Computed values

[HSE] monoclinic Bi₁₈GdSb₅Se₃₆ (Pm): computed band gap = 1.19 eV
[r²SCAN] orthorhombic Ag₄Ga₂Mg₅ (Pbam), (310)-oriented surface: surface energy = 0.86 J/m2
[r²SCAN] Bi3PtGe2O11 (Pnnn), neutral O vacancy, O-rich: defect formation energy = 0.50 eV
[r²SCANh] tetragonal LiMnO2 (I41/amd): computed band gap = 2.79 eV
[r²SCAN+rVV10] orthorhombic Br₆CsIn₃ (Pnnm), (010)-oriented surface: surface energy = 0.15 J/m2
[r²SCAN] orthorhombic Al₂O₃ (Pna2₁): shear modulus = 117 GPa, Young's modulus = 298 GPa; vs experiment: Al2O3 (phase not stated): shear modulus = 163 GPa (polycrystal, 298 K), Young's modulus = 400 GPa (platelets)
[HSE] orthorhombic Cd₂HfO₄ (Pbam): net moment = 0.00 μB/atom
[G₀W₀@r²SCAN] InO(NO3) (Aem2): computed band gap by G0W0 = 4.46 eV
[r²SCANh] In7Ga6SbP14 (R3): energy of formation = -0.35 eV/atom
[r²SCAN+rVV10] tetragonal Hg₃S₂Se₄Zn₃ (I4̄2d): bulk modulus = 64 GPa
[r²SCAN+rVV10] P15S2 (P1): barrier to sliding = 3.36 meV/Å²
[r²SCAN] LaCoBe (P4/nmm), (001) surface, no spin: work function = 2.42 eV
[r²SCAN] tetragonal Ca₈IO₂Sb₅ (I422): energy of formation = -1.59 eV/atom
[r²SCAN] trigonal As₃LaZn₃ (P3̄m1): volume = 22.5 Å³/atom; vs experiment: As3LaZn3 (Pnma): volume = 21.41 Å³/atom (296 K, diffraction)
[r²SCAN+D4] triclinic (C₁₆H₁₇ONSe)(C₁₆H₁₇O₂N) (P1): net moment = 0.00 μB/atom
[r²SCAN] rhombohedral ordered Sn₀.₂₅Ge₀.₅Si₀.₂₅ (R3m): energy of formation = 0.08 eV/atom
[r²SCAN+rVV10] MoS2 (P-6m2): computed least direct gap = 1.79 eV
[r²SCAN] orthorhombic GaGe₂Ni₃Si₃ (Imm2), (100)-oriented surface, spin polarisation off: surface energy = 1.20 J/m2
[r²SCAN] trigonal B₇HfHgSc₃ (P3̄1m): energy of formation = -0.86 eV/atom
[r²SCAN] monoclinic ordered BaZr₀.₅Ti₀.₅S₃ (Pc): computed band gap = 0.90 eV
[r²SCAN+rVV10] orthorhombic ordered Hg₀.₂₅Zn₀.₇₅Te (Pmn2₁): bulk modulus = 50 GPa
[HSE06+D3] rhombohedral ordered Y₂Te₁.₅S₁.₅ (R3m): computed band gap = 0.89 eV
[r²SCAN+rVV10, with faces that a learned potential relaxed and DFT didn't] BiAs3O6 (P21212): formation energy of a 5 nm particle, from slabs that a learned potential relaxed and DFT didn't = -1.231 eV per atom
[r²SCAN] tetragonal BCo₁₄Th₂ (P4₂/mnm): energy of formation = -0.11 eV/atom
[the study of a defect (r²SCAN, against HSE06's band edges)] triclinic ordered Ge₀.₀₆₂₅Si₀.₉₃₇₅ (P1), P dopant on a Si site: defect's formation energy in mid-gap, under the growth that favours it = 0.27 eV
[r²SCAN+rVV10] Na2SrTeI2 (P4/nmm): net moment = 0.00 μB/atom
[r²SCAN+rVV10] TlZr4Te5 (P3m1): bulk modulus = 68 GPa
[r²SCAN] tetragonal AlGaRe (I4mm): density = 10.88 g/cm³, cohesive energy = 4.78 eV/atom, states at Fermi level = 0.407 per eV per atom
[r²SCAN] orthorhombic Ni₂RuSi₃ (Pmm2): volume = 11.7 Å³/atom
[r²SCAN] Li3HgZn2In3S9 (Cm): volume = 19.9 Å³/atom
[r²SCAN+rVV10] monoclinic IrSSi (P2₁/c): shear modulus = 119 GPa, Young's modulus = 294 GPa
[HSE] tetragonal CaCu₂O₂ (I4₁/amd): computed least direct gap = 2.75 eV